| Compound | Space group | Case | expt. | Theory | Remark | Result |
|---|---|---|---|---|---|---|
| trigonal In2GaAlSb4 | P3m1 | - | - | PBE | - | E_form -0.1 eV atom⁻¹ |
| monoclinic LiMnTiO4 | C2/c | - | - | r²SCAN | - | net magnetization 0.0 μB per atom |
| cubic InBSeF4 | F-43m | - | - | PBE | doubtful: it includes the strain energy of another functional's geometry | E_form -1.9 eV atom⁻¹ |
| rhombohedral CdMgSn2O6 | R3 | +1.2% biaxial strain in the (11-20) plane | - | r2SCAN+D3(BJ) | - | calculated band gap Eg 2.1 eV |
| monoclinic InB7N6P2 | Cm | - | - | PBE+D3(BJ) | - | mean atomic volume 11 Å³/atom |
| cubic MgZn | Pm-3m | - | - | PBE | - | mean atomic volume 18 Å³/atom |
| Mg3ZnO4 | P4/mmm | - | - | PBE | doubtful: it includes the strain energy of another functional's geometry | energy relative to the R-3m phase -2.27 meV atom⁻¹ |
| rhombohedral MgHgS2 | R3m | - | - | LDA | - | directionally averaged hole effective mass (harmonic mean) 0.244 m_0 |
| cubic dicalcium germanide | - | - | - | PBE | - | lowest q = 0 optical phonon frequency ν_opt (minus sign if imaginary) 156.0 1/cm |
| tetragonal Sr2HfTiO6 | I4/m | - | - | LDA+U | - | conduction-band effective mass 0.75 m_0 |
| rock-salt titanium nitride | - | +1.5% uniaxial strain along [111] | - | MEAM (force field) | without LO-TO splitting | maximum zone-center phonon frequency (no LO-TO splitting) 472 1/cm |
| tetragonal LiLaIn6 | P4/mmm | +3% uniaxial strain along [110] | - | PBE+SOC | - | density of electronic states g(E) within roughly 0.2 eV on either side of the Fermi level 0.480 states/eV per atom |
| tetragonal InGaN2 | P-4m2 | - | - | PBEsol | without LO-TO splitting | maximum zone-center phonon frequency (no LO-TO splitting) 611 1/cm |
| Zn2SiGeAs4 | Pc | - | - | r²SCAN | - | mean distance d_avg of the 4 nearest atoms from the As site 2.429 angstrom |
| tetragonal ScBa2NbO6 | P4/mmm | +1.6% biaxial strain in the (001) plane, other dimensions held | - | PBE | - | calculated minimum direct band gap 0.698 eV |
| hexagonal InGa2As3 | P6_3mc | - | - | HSE06 | - | calculated band gap Eg 0.4 eV |
| trigonal Pb2Si4CGe5 | P3m1 | at 1.5 GPa | - | LDA | - | density of electronic states g(E) within roughly 0.4 eV on either side of the Fermi level 0.345 states/eV per atom |
| 1T-titanium diselenide | P-3m1 | at 4 GPa | TiSe2 (1T, normal state (1x1x1), P-3m1) at ambient pressure: band gap = 0.08 eV (300 K, ARPES) | LDA (VWN) | - | calculated band gap Eg 0.0 eV |
| InAlGa2S6 | Cm | - | - | LDA | - | calculated minimum direct band gap 1.537 eV |
| monoclinic Cu2In2S3Se | C2 | -1.5% biaxial strain in the (001) plane | - | PBEsol | - | mean atomic volume 21 Å³/atom |
| monoclinic CuZnV2O7 | C2 | - | - | PBE+U | - | E_form -2.0 eV atom⁻¹ |
| marcasite FeS2 | Pnnm | -0.8% uniaxial strain along [001] | unstrained FeS2 (Pnnm): volume = 13.61 Å³/atom (diffraction) | PBE | - | mean atomic volume 14 Å³/atom |
| MgZnSeTe | Pmm2 | +1% biaxial strain in the (001) plane | - | PET-OMat-S (machine-learned potential) | - | ΔE vs. the undeformed cell 0.926 meV atom⁻¹; average in-plane stress (tensile positive) 0.513 GPa |
| rhombohedral Sb2STe2 | R3m | - | - | HSE06@PBE | doubtful: the k-points may have missed a band edge, or a crossing of bands | calculated band gap Eg 0.6 eV |